Crystal	Space group	Case	Method	Remark	Refractive index	n_max − n_min	observed
perovskite potassium cobalt trifluoride	-	on the r2SCAN+U structure	r2SCAN+U with independent particles and G0W0's gap, at 589 nm	-	1.49	0.00206	refractive index 1.468 (powder, at 589 nm, grain immersion)
chalcopyrite zinc tin phosphide	-	on the r2SCAN structure	DFT (PBEsol)	on the structure from r²SCAN, of the electrons alone, at long wavelengths	3.54	0.00361	-
chalcopyrite cadmium silicon arsenide	-	on the r2SCAN structure	r2SCAN with independent particles and HSE06's gap	at long wavelengths	3.27	0.0207	-
nickel tantalate (NiTa2O6)	P4_2/mnm	on the r2SCAN+rVV10 structure	hybrid DFT (HSE06)	on the structure from r²SCAN+rVV10, of the electrons alone, at long wavelengths	2.19	0.103	-